Relaxed structures from a DFT study of Bi on Zr's site in Pb2ZrTiO6 (R3m)

They can include metastable forms and reference structures, such as a clean host or a free molecule. Learned potentials proposed many of the starting structures, and made any amorphous part.

A periodic cell (BiO36Pb12Ti6Zr5, charge +1), relaxed in r2SCAN with forces of up to 0.26 eV/Å left:
60
Lattice="5.7339 -6.621 -4.7477 -2.867 8.2762 -4.7477 5.7339 6.621 4.7477" pbc="T T T"
O 4.173 2.463 -7.662
Ti 2.837 1.631 -6.228
O 5.731 -1.658 -5.311
O 4.299 0.829 -5.31
O 2.856 3.305 -5.311
O 1.432 5.805 -5.297
O 4.302 5.788 -5.315
O 7.161 5.794 -5.299
Pb 2.874 -1.638 -4.789
Pb 0.016 3.316 -4.782
Pb 5.729 3.303 -4.781
Zr 5.736 -0.006 -3.864
Zr 2.868 4.963 -3.866
Zr 8.602 4.964 -3.869
O 4.207 -0.879 -2.863
O 5.736 1.758 -2.872
O 1.345 4.092 -2.859
O 4.388 4.077 -2.87
O 2.892 6.721 -2.856
O 8.606 6.717 -2.856
O 1.535 9.045 -2.912
O 7.254 -0.873 -2.849
O 7.085 4.078 -2.842
O 7.23 9.019 -2.845
O 4.219 9.05 -2.842
Pb 2.875 1.676 -2.51
Pb 5.763 -3.307 -2.431
Pb 8.593 1.676 -2.437
Pb 0.003 6.594 -2.424
Pb 5.72 6.619 -2.443
Ti 2.879 -1.687 -1.511
Ti 8.601 -1.627 -1.482
Ti -0.033 3.312 -1.512
Ti 5.766 3.326 -1.509
Ti 2.896 8.263 -1.472
O 2.859 0.028 -0.588
O 1.452 2.475 -0.588
O 4.279 2.471 -0.589
O 5.719 4.967 -0.562
O 1.443 7.433 -0.56
O 2.857 9.928 -0.553
O 8.592 -0.01 -0.537
O 7.157 2.475 -0.546
O 10.041 2.472 -0.54
O 4.294 7.446 -0.539
O 7.179 7.441 -0.53
O 4.307 12.408 -0.545
Pb 2.865 5.011 -0.063
Pb 5.777 -0.027 -0.047
Bi 2.866 1.653 0.791
Zr 8.603 1.662 0.899
Zr 5.733 6.605 0.904
O 2.853 3.425 1.829
O 8.594 3.412 1.914
O 4.205 5.741 1.903
O 7.244 5.725 1.896
O 5.73 8.376 1.882
O 4.379 10.701 1.911
Pb 5.753 3.32 2.324
Pb 5.696 6.599 4.7

A periodic cell (BiO36Pb12Ti6Zr5, charge -1), relaxed in r2SCAN with forces of up to 0.19 eV/Å left:
60
Lattice="5.7339 -6.621 -4.7477 -2.867 8.2762 -4.7477 5.7339 6.621 4.7477" pbc="T T T"
O 3.023 0.059 -7.576
O 3.877 2.591 -7.555
Ti 2.862 1.645 -6.224
O 5.515 -1.648 -5.311
O 4.345 0.989 -5.257
O 2.594 3.287 -5.268
O 4.397 5.629 -5.297
O 1.521 5.949 -5.308
O 7.262 5.995 -5.264
Pb 5.741 3.283 -4.766
Zr 5.737 -0.021 -3.88
Zr 2.872 4.946 -3.882
Zr 8.59 4.969 -3.877
O 3.088 -3.247 -2.857
O 4.123 -0.752 -2.876
O 5.959 1.746 -2.916
O 0.182 1.787 -2.904
O 4.263 3.872 -2.879
O 6.965 4.243 -2.887
O 1.195 4.341 -2.905
O 7.134 -1.029 -2.83
O 3.133 6.647 -2.848
O 1.5 8.67 -2.833
O 7.037 8.822 -2.843
O 4.111 9.209 -2.846
Pb 5.63 -3.304 -2.466
Pb 8.629 1.623 -2.486
Pb 2.906 1.674 -2.463
Pb 0.031 6.561 -2.477
Pb 5.723 6.649 -2.478
Ti 2.848 -1.672 -1.524
Ti 8.584 -1.669 -1.503
Ti -0.031 3.32 -1.523
Ti 5.764 3.313 -1.503
Ti 2.857 8.28 -1.511
O 4.492 2.241 -0.669
O 1.513 2.729 -0.703
O 2.635 -0.071 -0.65
O 4.377 7.544 -0.552
O 8.413 0.02 -0.549
O 10.146 2.32 -0.534
O 7.261 2.665 -0.544
O 5.52 4.919 -0.519
O 1.539 7.238 -0.537
O 7.236 7.248 -0.541
O 2.663 9.895 -0.539
O 4.39 12.23 -0.549
Pb 5.723 -0.04 -0.072
Pb 2.913 5.049 -0.087
Pb 8.59 4.984 -0.096
Pb 5.732 9.945 -0.091
Pb 11.38 -0.017 -0.039
Zr 8.562 1.637 0.86
Bi 2.837 1.666 0.902
Zr 5.746 6.645 0.866
O 3.22 3.61 1.924
O 7.122 5.506 1.864
O 4.116 6.041 1.916
O 4.255 10.545 1.887
Pb 5.748 3.371 2.276

A periodic cell (BiO36Pb12Ti6Zr5, atomic moments summing to 0.9 μB), relaxed in r2SCAN with forces of up to 0.19 eV/Å left:
60
Lattice="5.7339 -6.621 -4.7477 -2.867 8.2762 -4.7477 5.7339 6.621 4.7477" pbc="T T T"
O 3.016 0.084 -7.597
O 3.934 2.639 -7.609
Ti 2.855 1.633 -6.234
O 5.537 -1.658 -5.304
O 4.349 0.984 -5.284
O 2.629 3.296 -5.293
O 4.387 5.641 -5.309
O 1.493 5.946 -5.292
O 7.242 5.946 -5.286
Pb 5.747 3.284 -4.781
Zr 5.737 -0.019 -3.878
Zr 2.873 4.95 -3.881
Zr 8.595 4.967 -3.873
O 4.118 -0.74 -2.868
O 5.938 1.748 -2.903
O 0.163 1.768 -2.873
O 4.275 3.896 -2.871
O 6.978 4.236 -2.864
O 1.224 4.289 -2.887
O 3.079 6.674 -2.855
O 1.455 8.736 -2.87
O 3.057 -3.233 -2.848
O 7.154 -1.017 -2.84
O 7.074 8.851 -2.841
O 4.115 9.186 -2.848
Pb 5.653 -3.317 -2.472
Pb 8.605 1.625 -2.484
Pb 2.897 1.674 -2.489
Pb 0.044 6.562 -2.479
Pb 5.73 6.647 -2.477
Ti 2.853 -1.671 -1.512
Ti 8.576 -1.658 -1.498
Ti -0.037 3.308 -1.513
Ti 5.764 3.318 -1.506
Ti 2.874 8.278 -1.493
O 2.627 -0.031 -0.619
O 4.441 2.253 -0.637
O 7.247 2.625 -0.552
O 1.532 2.699 -0.642
O 4.362 7.548 -0.553
O 8.44 -0.006 -0.544
O 10.14 2.334 -0.52
O 5.544 4.922 -0.528
O 1.524 7.268 -0.55
O 7.242 7.28 -0.539
O 2.679 9.897 -0.538
O 4.385 12.249 -0.541
Pb 5.725 -0.038 -0.075
Pb 11.39 -0.024 -0.069
Pb 2.893 5.032 -0.097
Pb 8.601 4.978 -0.079
Pb 5.748 9.951 -0.072
Zr 8.567 1.643 0.874
Bi 2.844 1.654 0.861
Zr 5.738 6.632 0.88
O 3.178 3.53 1.872
O 7.13 5.536 1.879
O 4.125 5.962 1.908
O 4.269 10.555 1.91
Pb 5.742 3.37 2.286

A periodic cell (BiO36Pb12Ti6Zr5, charge +1), relaxed in r2SCAN with forces of up to 0.25 eV/Å left:
60
Lattice="5.7339 -6.621 -4.7477 -2.867 8.2762 -4.7477 5.7339 6.621 4.7477" pbc="T T T"
O 4.036 2.628 -7.658
Ti 2.883 1.612 -6.23
O 5.639 -1.677 -5.279
O 4.337 0.952 -5.276
O 2.672 3.307 -5.301
O 4.354 5.687 -5.307
O 1.456 5.919 -5.263
O 7.202 5.875 -5.28
Pb 0.109 3.312 -4.8
Pb 5.819 3.287 -4.801
Zr 5.727 -0.021 -3.876
Zr 2.925 4.948 -3.865
Zr 8.649 4.955 -3.873
O 7.22 -0.971 -2.857
O 5.952 1.751 -2.88
O 1.282 4.237 -2.869
O 1.385 8.851 -2.92
O 3.022 -3.224 -2.817
O 4.155 -0.761 -2.838
O 0.211 1.744 -2.841
O 4.326 3.944 -2.829
O 7.024 4.22 -2.846
O 2.924 6.707 -2.843
O 8.638 6.714 -2.842
O 7.126 8.923 -2.831
O 4.108 9.154 -2.84
Pb 5.668 -3.347 -2.453
Pb 2.825 1.646 -2.528
Pb 8.514 1.647 -2.466
Pb 0.19 6.576 -2.486
Pb 5.886 6.582 -2.479
Ti 2.867 -1.69 -1.509
Ti 8.575 -1.637 -1.481
Ti -0.062 3.313 -1.504
Ti 5.745 3.316 -1.496
Ti 2.943 8.261 -1.466
O 2.664 0.036 -0.597
O 4.417 2.293 -0.552
O 7.258 2.59 -0.56
O 1.593 2.663 -0.585
O 1.498 7.328 -0.563
O 8.49 -0.019 -0.53
O 10.162 2.355 -0.484
O 5.64 4.936 -0.533
O 7.241 7.328 -0.53
O 4.344 7.543 -0.507
O 2.691 9.905 -0.53
O 4.363 12.314 -0.526
Pb 5.723 -0.035 -0.068
Pb 11.377 -0.03 -0.077
Pb 2.842 5 -0.092
Pb 8.582 4.971 -0.055
Bi 2.837 1.644 0.794
Zr 8.564 1.646 0.899
Zr 5.721 6.608 0.904
O 3.097 3.414 1.833
O 7.186 5.599 1.884
O 4.186 5.823 1.936
O 4.305 10.554 1.954
Pb 5.683 3.368 2.296

A periodic cell (BiO78Pb26Ti13Zr12, charge +1), relaxed in r2SCAN:
130
Lattice="11.4679 -3.3105 4.7477 8.6009 1.6552 -9.4954 2.867 8.2762 9.4954" pbc="T T T"
O 9.944 2.438 -7.628
Ti 8.602 1.657 -6.262
O 7.167 0.824 -5.33
O 10.037 0.829 -5.329
O 12.906 0.821 -5.318
O 15.77 0.832 -5.336
O 8.598 3.311 -5.327
Pb 11.463 3.314 -4.802
Zr 11.468 -0.005 -3.872
Zr 17.204 0.004 -3.885
Zr 8.603 4.973 -3.88
O 12.987 -0.879 -2.877
O 15.683 -0.876 -2.882
O 18.714 -0.885 -2.881
O 5.733 1.761 -2.887
O 11.465 1.757 -2.889
O 17.2 1.756 -2.886
O 7.082 4.087 -2.89
O 10.122 4.085 -2.891
O 12.813 4.088 -2.871
Pb 8.609 1.67 -2.542
Pb 14.356 1.648 -2.446
Pb 11.474 6.637 -2.444
Ti 14.342 -1.658 -1.51
Ti 5.705 3.331 -1.531
Ti 11.503 3.329 -1.536
Ti 17.205 3.313 -1.514
O 2.867 0.005 -0.581
O 8.595 0.023 -0.614
O 14.336 -0.001 -0.576
O 4.302 2.481 -0.581
O 7.188 2.477 -0.617
O 10.016 2.475 -0.617
O 12.901 2.48 -0.58
O 15.769 2.478 -0.584
O 18.639 2.485 -0.588
O 11.467 4.964 -0.584
O 17.199 4.969 -0.585
O 10.033 7.447 -0.579
O 12.897 7.45 -0.581
Pb 5.684 -0.033 -0.06
Pb 11.528 -0.03 -0.061
Pb 17.217 0.005 -0.057
Pb 8.6 5.027 -0.063
Pb 14.342 4.968 -0.042
Bi 8.602 1.655 0.774
Zr 2.872 1.655 0.879
Zr 14.339 1.658 0.869
Zr 11.469 6.621 0.87
Zr 17.202 6.619 0.871
O 7.05 0.785 1.812
O 10.142 0.768 1.812
O 8.59 3.432 1.812
O 11.482 -1.555 1.87
O 4.376 0.761 1.876
O 12.824 0.771 1.87
O 15.862 0.779 1.878
O 2.872 3.409 1.87
O 14.331 3.407 1.868
O 20.071 3.416 1.866
O 12.986 5.743 1.866
O 15.681 5.737 1.865
O 18.719 5.744 1.868
O 7.257 5.751 1.872
O 9.943 5.75 1.87
O 11.475 8.375 1.867
Pb 8.604 -1.677 2.305
Pb 14.34 -1.668 2.298
Pb 5.739 3.313 2.307
Pb 11.487 3.32 2.307
Pb 17.205 3.328 2.305
Pb 8.603 8.3 2.295
Pb 14.319 8.267 2.298
Ti 14.337 4.966 3.24
Ti 20.07 4.969 3.236
Ti 5.707 -0.02 3.257
Ti 11.495 -0.015 3.254
Ti 8.603 4.999 3.255
O 10.037 -0.828 4.159
O 12.899 -0.826 4.178
O 5.728 1.652 4.164
O 11.469 1.655 4.163
O 17.206 1.655 4.168
O 4.3 4.137 4.171
O 7.166 4.135 4.162
O 10.032 4.139 4.161
O 12.898 4.138 4.168
O 15.771 4.138 4.168
O 18.636 4.136 4.169
O 8.599 6.617 4.178
O 14.334 6.623 4.164
O 20.067 6.625 4.165
Pb 8.599 1.655 4.705
Pb 14.335 1.664 4.711
Pb 5.731 6.62 4.708
Pb 11.474 6.628 4.694
Pb 17.202 6.618 4.709
Zr 5.738 3.312 5.61
Zr 11.466 3.308 5.612
Zr 17.203 3.311 5.621
Zr 8.6 8.283 5.622
O 7.252 2.432 6.609
O 9.946 2.435 6.607
O 12.986 2.434 6.613
O 15.682 2.438 6.617
O 5.739 5.062 6.618
O 11.468 5.068 6.626
O 17.198 5.067 6.617
O 4.384 7.392 6.615
O 7.077 7.406 6.614
O 10.123 7.399 6.605
O 12.81 7.399 6.609
Pb 11.473 0.006 7.048
Pb 8.59 4.962 7.051
Pb 14.353 4.959 7.052
Ti 14.337 1.656 7.986
Ti 5.731 6.623 7.985
Ti 11.467 6.587 7.961
O 12.898 0.829 8.911
O 14.336 3.313 8.916
O 7.169 5.8 8.918
O 10.033 5.796 8.912
O 12.9 5.798 8.914
O 15.767 5.796 8.918
O 18.64 5.789 8.911
Pb 11.471 3.307 9.449
Zr 14.335 4.964 10.364
O 12.813 4.096 11.364
O 8.598 6.721 11.365
Pb 14.336 4.965 14.205

A periodic cell (BiO78Pb26Ti13Zr12, charge -1), relaxed in r2SCAN:
130
Lattice="11.4679 -3.3105 4.7477 8.6009 1.6552 -9.4954 2.867 8.2762 9.4954" pbc="T T T"
O 9.844 2.595 -7.622
Ti 8.607 1.65 -6.248
O 7.239 0.708 -5.319
O 12.956 0.658 -5.31
O 10.11 0.943 -5.318
O 8.476 3.308 -5.31
Pb 11.513 3.29 -4.805
Zr 11.465 -0.01 -3.872
Zr 17.208 -0.03 -3.854
Zr 8.626 4.954 -3.872
O 12.92 -0.997 -2.867
O 15.611 -0.774 -2.861
O 17.357 1.739 -2.873
O 5.891 1.76 -2.876
O 11.699 1.768 -2.923
O 10.055 3.973 -2.85
O 12.744 4.266 -2.863
O 18.645 -1.013 -2.848
Pb 14.326 1.613 -2.457
Pb 8.619 1.648 -2.43
Pb 11.489 6.602 -2.443
Ti 14.355 -1.674 -1.492
Ti 5.715 3.311 -1.512
Ti 11.512 3.319 -1.51
Ti 17.209 3.3 -1.48
O 8.405 -0.059 -0.667
O 10.229 2.28 -0.669
O 7.268 2.713 -0.697
O 2.748 -0.02 -0.563
O 14.218 -0.005 -0.574
O 13.03 2.612 -0.587
O 18.728 2.602 -0.587
O 17.089 4.941 -0.558
O 12.973 7.322 -0.58
O 10.095 7.53 -0.565
O 4.416 2.358 -0.507
O 15.877 2.363 -0.537
O 11.34 4.948 -0.522
Pb 11.484 -0.06 -0.04
Pb 5.686 -0.03 -0.014
Pb 17.215 0.003 -0.042
Pb 14.353 4.949 -0.031
Pb 8.654 5.024 -0.025
Zr 14.333 1.641 0.871
Zr 2.858 1.65 0.88
Bi 8.606 1.662 0.929
Zr 17.213 6.599 0.885
Zr 11.501 6.65 0.887
O 18.439 0.968 1.82
O 11.746 -1.652 1.937
O 10.138 0.38 1.913
O 4.194 0.562 1.928
O 15.77 0.642 1.88
O 6.768 0.898 1.921
O 12.766 0.877 1.882
O 3.059 3.39 1.899
O 14.475 3.387 1.886
O 20.209 3.406 1.874
O 8.944 3.627 1.924
O 7.188 5.645 1.898
O 12.913 5.601 1.891
O 18.68 5.624 1.879
O 15.626 5.827 1.886
O 9.899 6.029 1.932
O 11.642 8.404 1.873
Pb 8.628 -1.713 2.32
Pb 14.293 -1.663 2.296
Pb 5.662 3.333 2.313
Pb 17.218 3.265 2.292
Pb 11.539 3.368 2.309
Pb 8.642 8.225 2.302
Pb 14.384 8.312 2.297
Ti 5.74 -0.012 3.276
Ti 11.473 -0.009 3.261
Ti 8.623 4.961 3.273
Ti 14.368 4.968 3.262
Ti 20.078 4.952 3.252
O 10.146 -0.995 4.236
O 7.237 -0.739 4.196
O 13.015 -0.726 4.187
O 5.539 1.627 4.24
O 11.335 1.643 4.184
O 17.048 1.675 4.17
O 7.254 4.017 4.194
O 12.987 4.006 4.19
O 18.705 4.03 4.186
O 15.826 4.242 4.205
O 4.386 4.251 4.181
O 10.146 4.322 4.242
O 14.233 6.592 4.204
O 19.967 6.601 4.193
O 8.458 6.655 4.192
Pb 11.462 -3.277 4.697
Pb 14.367 1.649 4.694
Pb 5.783 6.612 4.701
Pb 11.453 6.594 4.694
Pb 17.181 6.624 4.712
Pb 8.627 1.633 4.764
Zr 5.755 3.306 5.632
Zr 11.494 3.298 5.628
Zr 17.215 3.308 5.627
Zr 8.609 8.276 5.633
O 7.192 2.288 6.63
O 12.937 2.283 6.628
O 9.887 2.543 6.606
O 15.631 2.534 6.626
O 11.658 5.028 6.645
O 5.906 5.051 6.63
O 17.313 5.058 6.637
O 4.348 7.234 6.614
O 10.049 7.207 6.581
O 7.045 7.491 6.647
O 12.775 7.487 6.645
Pb 8.616 4.978 7.045
Pb 11.471 -0.009 7.05
Pb 14.362 4.982 7.051
Ti 14.338 1.659 7.998
Ti 5.746 6.607 7.994
Ti 11.476 6.579 7.988
O 12.976 0.727 8.931
O 14.226 3.297 8.927
O 10.089 5.644 8.921
O 15.829 5.686 8.932
O 7.227 5.873 8.944
O 12.965 5.896 8.978
O 18.672 5.887 8.964
Pb 11.473 3.296 9.454
Zr 14.36 4.934 10.381
O 12.767 4.2 11.391
O 8.718 6.675 11.392

A periodic cell (BiO78Pb26Ti13Zr12, charge +1), relaxed in r2SCAN:
130
Lattice="11.4679 -3.3105 4.7477 8.6009 1.6552 -9.4954 2.867 8.2762 9.4954" pbc="T T T"
O 9.92 2.543 -7.615
Ti 8.635 1.681 -6.251
O 7.245 0.754 -5.322
O 12.975 0.772 -5.303
O 10.113 0.924 -5.32
O 8.535 3.326 -5.313
Pb 11.493 3.312 -4.793
Zr 11.487 0.005 -3.854
Zr 17.229 0.026 -3.878
Zr 8.63 4.979 -3.858
O 18.682 -0.969 -2.869
O 12.97 -0.939 -2.869
O 15.669 -0.786 -2.873
O 5.861 1.775 -2.872
O 11.612 1.775 -2.887
O 17.327 1.771 -2.869
O 10.106 4.018 -2.869
O 7.054 4.191 -2.882
O 12.793 4.193 -2.854
Pb 8.593 1.659 -2.516
Pb 14.369 1.647 -2.432
Pb 11.494 6.645 -2.444
Ti 14.37 -1.645 -1.495
Ti 11.528 3.34 -1.524
Ti 17.225 3.325 -1.49
Ti 5.704 3.356 -1.524
O 2.796 0.02 -0.569
O 8.488 0.046 -0.615
O 14.287 0.011 -0.564
O 4.376 2.424 -0.561
O 10.119 2.37 -0.604
O 15.847 2.416 -0.558
O 7.283 2.6 -0.606
O 12.981 2.558 -0.574
O 18.711 2.581 -0.57
O 11.408 4.962 -0.558
O 17.14 4.986 -0.568
O 12.966 7.381 -0.573
O 10.102 7.526 -0.566
Pb 5.725 -0.012 -0.055
Pb 11.542 -0.014 -0.059
Pb 8.637 5.023 -0.055
Pb 17.237 0.036 -0.05
Pb 14.369 4.983 -0.024
Bi 8.629 1.666 0.782
Zr 2.898 1.673 0.895
Zr 14.351 1.675 0.888
Zr 11.493 6.634 0.88
O 10.078 0.612 1.81
O 7.01 0.918 1.823
O 8.805 3.436 1.822
O 11.622 -1.55 1.89
O 4.358 0.713 1.893
O 15.837 0.714 1.899
O 12.782 0.871 1.874
O 2.999 3.432 1.884
O 14.452 3.419 1.884
O 20.185 3.426 1.877
O 7.238 5.653 1.884
O 12.966 5.68 1.884
O 18.689 5.672 1.889
O 15.664 5.834 1.875
O 9.924 5.85 1.886
O 11.613 8.389 1.875
Pb 14.348 -1.703 2.301
Pb 8.653 -1.629 2.312
Pb 5.745 3.299 2.313
Pb 11.49 3.368 2.312
Pb 17.239 3.366 2.308
Pb 14.326 8.27 2.307
Pb 8.648 8.359 2.295
Ti 5.73 -0.018 3.271
Ti 11.538 0.012 3.27
Ti 8.616 5.027 3.272
Ti 14.367 4.982 3.259
Ti 20.099 4.989 3.251
O 10.111 -0.887 4.173
O 7.24 -0.738 4.165
O 12.967 -0.727 4.202
O 5.672 1.666 4.182
O 11.401 1.677 4.169
O 17.141 1.671 4.184
O 7.247 4.062 4.175
O 12.975 4.09 4.195
O 18.704 4.082 4.188
O 4.37 4.23 4.186
O 10.111 4.246 4.175
O 15.842 4.233 4.187
O 8.529 6.625 4.2
O 14.289 6.646 4.173
O 20.027 6.632 4.185
Pb 11.494 -3.296 4.71
Pb 8.621 1.682 4.716
Pb 14.366 1.696 4.727
Pb 5.739 6.625 4.713
Pb 17.22 6.619 4.718
Pb 11.475 6.653 4.699
Zr 5.762 3.317 5.621
Zr 11.486 3.328 5.622
Zr 17.242 3.317 5.636
Zr 8.618 8.301 5.633
O 7.238 2.369 6.626
O 12.953 2.367 6.63
O 9.923 2.535 6.617
O 15.65 2.557 6.627
O 5.871 5.079 6.62
O 17.313 5.079 6.628
O 4.355 7.32 6.623
O 10.095 7.334 6.607
O 7.042 7.521 6.629
O 12.784 7.5 6.625
O 11.58 5.084 6.65
Pb 11.486 0.039 7.06
Pb 8.595 4.962 7.058
Pb 14.404 4.951 7.055
Ti 14.356 1.665 8.004
Ti 5.753 6.628 7.999
Ti 11.49 6.579 7.969
O 12.969 0.775 8.932
O 14.274 3.328 8.929
O 15.838 5.735 8.93
O 10.088 5.753 8.93
O 7.225 5.88 8.929
O 12.954 5.897 8.943
O 18.713 5.882 8.918
Pb 11.491 3.303 9.462
Zr 8.632 4.987 10.383
Zr 14.35 4.98 10.376
O 12.79 4.183 11.379
O 8.711 6.75 11.373

A periodic cell (BiO36Pb12Ti6Zr5, charge -1), relaxed in r2SCAN with forces of up to 0.22 eV/Å left:
60
Lattice="5.7339 -6.621 -4.7477 -2.867 8.2762 -4.7477 5.7339 6.621 4.7477" pbc="T T T"
O 3.015 0.119 -7.603
O 4.012 2.596 -7.64
Ti 2.834 1.642 -6.262
O 4.411 0.944 -5.352
O 2.833 3.319 -5.297
O 7.118 5.828 -5.254
O 4.216 5.888 -5.285
O 5.73 -1.67 -5.248
O 1.367 5.873 -5.19
Pb 5.756 3.33 -4.81
Pb 3.034 8.136 -4.82
Zr 5.633 0.004 -3.874
Zr 2.859 4.939 -3.891
Zr 8.603 5.014 -3.891
O 5.921 1.81 -2.978
O 4.458 4.103 -2.968
O 7.116 4.159 -2.859
O 4.131 9.178 -2.85
O 4.107 -0.809 -2.824
O 7.171 -0.729 -2.801
O 1.38 4.101 -2.812
O 3.131 6.651 -2.827
O 1.467 8.627 -2.716
O 7.123 8.967 -2.748
Pb 5.913 -3.399 -2.484
Pb 8.395 1.597 -2.509
Pb 2.699 1.731 -2.47
Pb 5.616 6.575 -2.489
Pb -0.011 6.635 -2.447
Ti 5.747 3.341 -1.555
Ti 2.908 -1.665 -1.513
Ti 8.631 -1.646 -1.501
Ti -0.086 3.324 -1.494
Ti 2.857 8.288 -1.485
O 4.348 2.436 -0.836
O 2.573 -0.068 -0.609
O 1.35 2.453 -0.622
O 5.717 4.981 -0.58
O 4.398 7.49 -0.575
O 4.283 12.284 -0.609
O 8.416 0.029 -0.505
O 10.058 2.452 -0.489
O 7.184 2.575 -0.547
O 1.581 7.253 -0.465
O 7.293 7.363 -0.463
O 2.802 9.881 -0.495
Pb 0.13 0.106 -0.101
Pb 8.435 4.95 -0.096
Pb 2.708 5.097 -0.067
Pb 5.69 9.945 -0.034
Zr 8.635 1.625 0.873
Bi 3 1.69 0.878
Zr 5.664 6.631 0.859
O 8.509 3.4 1.889
O 7.109 5.595 1.855
O 4.124 5.82 1.908
O 5.796 8.369 1.874
O 4.393 10.698 1.884
O 2.58 3.584 1.976
Pb 5.988 3.354 2.249

A periodic cell (BiO78Pb26Ti13Zr12, charge -1), relaxed in r2SCAN:
130
Lattice="11.4679 -3.3105 4.7477 8.6009 1.6552 -9.4954 2.867 8.2762 9.4954" pbc="T T T"
O 9.884 2.51 -7.64
Ti 8.553 1.64 -6.235
O 12.954 0.706 -5.3
O 10.102 0.93 -5.331
O 8.512 3.324 -5.313
O 7.237 0.768 -5.244
Pb 11.472 3.299 -4.802
Zr 11.438 0 -3.87
Zr 17.214 -0.035 -3.851
Zr 8.611 4.959 -3.874
O 15.61 -0.767 -2.865
O 17.321 1.747 -2.881
O 5.828 1.767 -2.867
O 11.633 1.783 -2.931
O 10.096 4.048 -2.882
O 7.008 4.228 -2.891
O 12.761 4.216 -2.862
O 18.666 -0.956 -2.818
O 12.929 -0.894 -2.841
Pb 14.298 1.574 -2.454
Pb 8.578 1.651 -2.431
Pb 11.486 6.527 -2.431
Ti 14.319 -1.681 -1.496
Ti 5.706 3.307 -1.488
Ti 11.508 3.305 -1.517
Ti 17.184 3.306 -1.475
O 10.156 2.355 -0.71
O 7.226 2.608 -0.667
O 2.751 -0.009 -0.575
O 8.381 -0.047 -0.647
O 12.982 2.551 -0.582
O 18.676 2.568 -0.568
O 17.094 4.947 -0.554
O 14.243 -0.019 -0.542
O 4.406 2.392 -0.475
O 15.829 2.388 -0.54
O 11.419 4.954 -0.54
O 12.935 7.365 -0.536
O 10.035 7.483 -0.546
Pb 14.304 4.955 -0.05
Pb 11.516 -0.124 -0.021
Pb 5.708 0.01 -0.037
Pb 17.214 -0.004 -0.016
Pb 8.511 5.029 -0.015
Bi 8.66 1.65 0.93
Zr 14.337 1.627 0.874
Zr 2.862 1.681 0.887
Zr 11.447 6.64 0.89
Zr 17.182 6.612 0.888
O 11.777 -1.674 1.917
O 10.138 0.301 1.938
O 4.199 0.571 1.927
O 15.8 0.717 1.922
O 6.779 0.93 1.88
O 12.764 0.868 1.896
O 2.952 3.413 1.918
O 14.304 3.391 1.864
O 20.147 3.414 1.875
O 8.382 3.628 1.942
O 12.886 5.618 1.9
O 18.655 5.643 1.875
O 9.909 5.832 1.915
O 15.612 5.78 1.883
O 7.221 5.92 1.919
O 11.546 8.373 1.91
Pb 8.606 -1.746 2.306
Pb 14.238 -1.69 2.303
Pb 5.84 3.288 2.302
Pb 17.25 3.278 2.298
Pb 11.713 3.388 2.269
Pb 8.5 8.162 2.29
Pb 14.323 8.428 2.281
Ti 14.36 5.016 3.248
Ti 5.741 -0.01 3.265
Ti 11.456 -0.015 3.275
Ti 20.064 4.949 3.251
Ti 8.626 4.972 3.279
O 13.012 -0.756 4.189
O 7.234 -0.73 4.186
O 11.352 1.612 4.213
O 5.604 1.661 4.201
O 17.163 1.661 4.228
O 12.924 4.032 4.158
O 18.65 4.059 4.158
O 7.146 4.184 4.243
O 10.05 4.232 4.23
O 15.773 4.18 4.165
O 14.256 6.586 4.234
O 19.951 6.597 4.204
O 8.526 6.682 4.19
O 10.151 -1.019 4.257
O 4.3 4.257 4.255
Pb 11.478 -3.28 4.719
Pb 14.305 1.662 4.718
Pb 5.776 6.53 4.706
Pb 11.423 6.63 4.722
Pb 17.176 6.684 4.713
Pb 8.617 1.62 4.78
Zr 5.744 3.297 5.633
Zr 11.457 3.301 5.615
Zr 17.146 3.337 5.619
Zr 8.574 8.278 5.641
O 7.213 2.325 6.623
O 12.936 2.352 6.602
O 9.898 2.508 6.632
O 15.612 2.54 6.649
O 11.605 5.043 6.639
O 17.246 5.121 6.599
O 4.341 7.237 6.619
O 10.03 7.24 6.602
O 7.041 7.433 6.642
O 12.743 7.496 6.637
O 5.833 5.027 6.682
Pb 11.451 -0.006 7.059
Pb 14.289 4.936 7.061
Pb 8.576 4.99 7.058
Ti 14.339 1.634 8.009
Ti 5.716 6.601 8.007
Ti 11.451 6.585 8.002
O 12.912 0.786 8.924
O 14.2 3.329 8.906
O 10.065 5.662 8.929
O 15.786 5.721 8.92
O 18.654 5.848 8.925
O 7.197 5.858 8.955
O 12.938 5.907 8.987
Pb 11.444 3.283 9.448
Zr 14.346 4.894 10.382
O 12.745 4.197 11.402
O 8.714 6.688 11.398

A periodic cell (BiO36Pb12Ti6Zr5, charge -1), relaxed in r2SCAN with forces of up to 0.22 eV/Å left:
60
Lattice="5.7339 -6.621 -4.7477 -2.867 8.2762 -4.7477 5.7339 6.621 4.7477" pbc="T T T"
O 3.011 0.087 -7.606
O 3.924 2.614 -7.616
Ti 2.838 1.615 -6.24
O 4.384 0.968 -5.311
O 2.69 3.292 -5.289
O 4.283 5.77 -5.254
O 7.188 5.854 -5.292
O 5.625 -1.695 -5.232
O 1.413 5.944 -5.185
Pb 5.772 3.296 -4.784
Pb 2.981 8.115 -4.8
Zr 5.658 -0.025 -3.87
Zr 2.871 4.906 -3.866
Zr 8.607 4.958 -3.863
O 5.989 1.783 -2.973
O 4.329 3.909 -2.905
O 7.011 4.232 -2.872
O 4.078 -0.75 -2.812
O 7.143 -0.81 -2.774
O 1.269 4.222 -2.837
O 3.166 6.612 -2.814
O 1.481 8.566 -2.753
O 7.059 8.862 -2.76
O 4.107 9.199 -2.815
Pb 5.893 -3.394 -2.48
Pb 8.438 1.549 -2.486
Pb 2.788 1.657 -2.45
Pb 0.047 6.535 -2.452
Pb 5.683 6.586 -2.471
Ti 2.897 -1.694 -1.503
Ti 8.616 -1.679 -1.489
Ti -0.068 3.275 -1.482
Ti 5.744 3.308 -1.53
Ti 2.858 8.256 -1.477
O 4.458 2.258 -0.761
O 2.507 -0.087 -0.63
O 1.452 2.582 -0.645
O 5.594 4.93 -0.559
O 4.318 12.188 -0.595
O 8.414 0.003 -0.499
O 10.135 2.344 -0.454
O 7.249 2.618 -0.549
O 1.564 7.178 -0.493
O 7.276 7.274 -0.481
O 4.402 7.517 -0.545
O 2.691 9.832 -0.47
Pb 0.018 0.021 -0.064
Pb 8.491 4.911 -0.076
Pb 2.75 5.021 -0.062
Pb 5.719 9.907 -0.04
Bi 2.949 1.623 0.889
Zr 8.604 1.618 0.896
Zr 5.68 6.606 0.867
O 7.08 5.49 1.846
O 8.658 3.386 1.905
O 4.112 5.841 1.913
O 5.861 8.346 1.891
O 4.306 10.589 1.921
O 2.661 3.556 1.967
Pb 5.898 3.374 2.285
